Calculated properties

According to rev-vdW-DF2, a neutral vacancy on the Se sublattice (site 1 of 3) in HfZrSe3Te (space group P-3m1) (36-atom supercell) has a density of states within about 0.4 eV of the Fermi level of 0.365 states/eV per atom.
According to DFT-HSE06, Sr3Mg2Au4Ga2 (space group P-3m1) has a density of states within about 0.4 eV of the Fermi level of 0.447 states/eV per atom.
According to SOGGA, a neutral Se-on-Te antisite in CuMnSeTe (space group Cm) (32-atom supercell) has a density of states within about 0.4 eV of the Fermi level of 0.522 states/eV per atom, a spin polarisation near the Fermi level of -0.92 %, a net spin moment of the cell of 0.439 μB and a largest spin moment on one atom of 3.963 μB.
At the HISS level, an In atom occupying a Ti lattice site (next to 9 Pd and 5 Ti) in Ti3Pd5 (space group P4/mmm) (8.33% In substitution) shows a density of states within about 0.4 eV of the Fermi level of 0.393 states/eV per atom.
At the DFT-PBEsol level, Heusler Co2FeSi shows a density of states within about 0.4 eV of the Fermi level of 1.109 states/eV per atom and a largest spin moment on one atom of 2.733 μB. Experiment gives it an ordered moment of 2.6 μB (L2_1 full Heusler, for Fe, 300 K, XMCD at L2).
According to DFT-r2SCAN, a neutral Cu-on-Pd antisite in ZrTiPd2Cu2Al2 (space group P-4m2) (32-atom cell) has a density of states within about 0.4 eV of the Fermi level of 0.394 states/eV per atom.
According to DFT-PBEsol, IrCo6 (space group P-6m2) has a density of states within about 0.4 eV of the Fermi level of 1.095 states/eV per atom, a spin polarisation near the Fermi level of -26.69 % and a largest spin moment on one atom of 1.676 μB.
According to DFT-PBEsol, Ti4Rh8Ni3Pd (space group I4/mmm) has a density of states within about 0.4 eV of the Fermi level of 0.893 states/eV per atom and an energy of mixing from TiRh2Ni and TiRh2Pd in the P4/mmm structure of 3.520 meV/atom.